Task: estimate the LAK result for La3Sn7 (Cmmm, no. 65).
Answer: density of states within about 0.4 eV of the Fermi level 0.476 states/eV per atom

Q: What does hybrid DFT (HSE06) give for the (100) surface of Ga3Al2Sb5 (Imm2) (8.7 Å film)?
A: The electron affinity is 3.77 eV.

Task: estimate the DFT-PBE result for AlN (Fm-3m, no. 225).
Answer: volume 8.4 Å³/atom
In the lab, AlN (P63mc) shows a volume of 10.43 Å³/atom (diffraction).

Q: What does DFT-PBEsol give for BaSrZrSnO6 (Pmmm)?
A: The density is 6.280 g/cm³, the mean distance to the nearest neighbour is 2.226 Å, the lattice constant a is 4.143 Å, the lattice constant b is 5.813 Å, the lattice constant c is 5.828 Å and the mean distance from Ba to its 12 nearest neighbours is 2.929 Å.

Q: What does PBE+D3(BJ) give for 2H-LaBr2?
A: The volume is 32.8 Å³/atom.
In experiments on it, the volume is 33.71 Å³/atom (diffraction).

Task: estimate the hybrid DFT (HSE06) result for ordered In0.5Ga0.5S (P-6m2, no. 187).
Answer: theoretical widest gap near the Fermi level 1.914 eV and theoretical gap between filled and empty levels 1.914 eV

Q: What does PBE+D3(BJ) give for a 2D form of BiSb3Se4Te2 (Pm, no. 6) (2 layers)?
A: The hole mass (harmonic mean over directions) is 0.274 m_e.

Q: What does DFT-PBE give for AlTaO4(001) surface (C2/m, no. 12) (12.4 Å film)?
A: The ionization energy is 6.83 eV.

Task: estimate the DFT-PBEsol result for Ca2Ir3O8 (R-3m).
Answer: lattice constant a 6.253 Å, lattice constant c 14.82 Å, density 7.791 g/cm³, mean distance to the nearest neighbour 2.047 Å and mean distance from Ca to its 6 nearest neighbours 2.346 Å

Task: estimate the rev-vdW-DF2 result for a zirconium substitutional on niobium in A15 Nb3Ir (1 in 24) (remark: doubtful: it includes the strain energy of another functional's geometry).
Answer: substitution energy -0.08 eV

Q: What does DFT-PBEsol give for Nb2WCN2 (Amm2, no. 38)?
A: The density of states within about 0.4 eV of the Fermi level is 0.175 states/eV per atom.

Q: What does PBE+D3 give for a nitrogen substitutional on oxygen in ZnO (5.56% N) (remark: doubtful)?
A: The net spin moment of the cell is 0.918 μB.